Simulation summary

## TiS$_3$ (space group P2$_1$/m)
revTPSS results
remark: it relaxed far from the starting structure
volume per atom: 22.0 Å3/atom
experimental value: volume = 18.12 Å³/atom (293 K, diffraction)

## alpha-Ti$_2$O$_3$
PBE0 results
volume per atom: 10.5 Å3/atom
experimental value: volume = 10.44 Å³/atom (diffraction)

## orthorhombic Sb2Se3 (space group Pnma)
vdW-DF2 results
volume per atom: 32.9 Å3/atom
experimental value: volume = 27.09 Å³/atom (diffraction)

## PbAg$_7$P$_3$S$_{12}$ (space group P2$_1$/c)
PBE+D3 results
volume per atom: 20.9 Å3/atom
experimental value: volume = 21.37 Å³/atom (293 K, diffraction)

## Os$_2$CsO$_6$ (space group Fd$\bar{3}$m)
DFT-r2SCAN results
volume per atom: 14.6 Å3/atom

## fluorite-type SrCl2 (space group Fm-3m)
revTPSS results
volume per atom: 28.7 Å3/atom
experimental value: volume = 28.30 Å³/atom (diffraction)

## LaRu4Sb12 (space group Im-3)
RPBE results
volume per atom: 24.9 Å3/atom

## B20 CoSi (space group P2$_1$3)
PET-OMATPES (a learned potential that was trained on r2SCAN), at its own relaxed structure and not DFT's results
volume per atom: 10.5 Å3/atom

## Heusler SnVNi$_2$ (space group Fm$\bar{3}$m)
r2SCAN0 results
volume per atom: 13.7 Å3/atom
experimental value: volume = 13.74 Å³/atom (diffraction)

## RhLa (space group Cmcm)
RPBE results
volume per atom: 24.6 Å3/atom

## Ag$_2$KSbS$_3$ (space group P$\bar{1}$)
optB88-vdW results
volume per atom: 24.9 Å3/atom
experimental value: volume = 24.70 Å³/atom (293 K, diffraction)

## CaRbF$_3$ (space group Pm$\bar{3}$m)
vdW-DF3-opt2 results
volume per atom: 17.6 Å3/atom
experimental value: volume = 17.56 Å³/atom (diffraction)